Simulation summary

PBE predicts that niobium dioxide in I41/amd (at 6 GPa) has a volume of 11.6 Å³/atom. Experimentally, NbO2 (I41/a) at ambient pressure has a volume of 11.72 Å³/atom (diffraction).

PBE+D3(BJ) predicts that titanium trisulfide in P21/m (-1.5% biaxial strain in the (001) plane) has a volume of 17.3 Å³/atom. As measured, unstrained TiS3 (P21/m) has a volume of 18.12 Å³/atom (293 K, diffraction).

MACE-MPA-0 (machine-learned potential) predicts that CaCdZn10 in P6/mmm (+3.6% uniaxial strain along [11-20]) has an energy relative to the unstrained cell of 2.754 meV/atom and a uniaxial stress, positive in tension of 1.353 GPa.

MACE-MPA-0 (machine-learned potential) gives Ge2Si in I-4m2 (+1% biaxial strain in the (001) plane) a volume of 22.4 Å³/atom.

r2SCAN gives Na3V6N11 in P4bm (-3% uniaxial strain along [100]) a volume of 13.7 Å³/atom.

LDA predicts that MoGa2B2 in Imm2 (on the lattice of MoAl2B2) (remark: doubtful) has a density of states within about 0.2 eV of the Fermi level of 0.054 states/eV per atom.

EAM (force field) predicts that W3Mo5 in Cmm2 has a bulk modulus of 284 GPa.

PBE gives In2AlGaSb4 in R3m a lattice constant a of 4.545 Å, a lattice constant c of 44.61 Å, a density of 5.077 g/cm³ and a mean distance to the nearest neighbour of 2.740 Å.

r2SCAN gives MgZnSe2 in Cm (+1.6% biaxial strain in the (100) plane, other dimensions held) a hole mass (harmonic mean over directions) of 0.533 m_e, an energy relative to the unstrained cell of 4.719 meV/atom and a mean in-plane stress, positive in tension of 1.954 GPa.

PET-OMat-S (machine-learned potential) predicts that anatase TiO2 in I41/amd (+2% biaxial strain in the (001) plane) (remark: without LO-TO splitting) has a highest zone-center phonon of 563 cm-1. In the lab, unstrained TiO2 (anatase, I41/amd) shows a highest zone-centre phonon of 639 cm⁻¹ (powder, Raman).

LDA gives VMn3O8 in Pmmm a density of states within about 0.4 eV of the Fermi level of 0.361 states/eV per atom, a spin polarisation near the Fermi level of 2.91 % and a largest spin moment on one atom of 2.459 μB.

PBE+D3(BJ) gives NbW3S8 in P-6m2 (+2.4% biaxial strain in the (0001) plane, other dimensions held) a mean distance to the nearest neighbour of 2.438 Å, a shortest distance from Nb to its first shell of neighbours of 2.458 Å and a longest distance from Nb to its first shell of neighbours of 2.458 Å.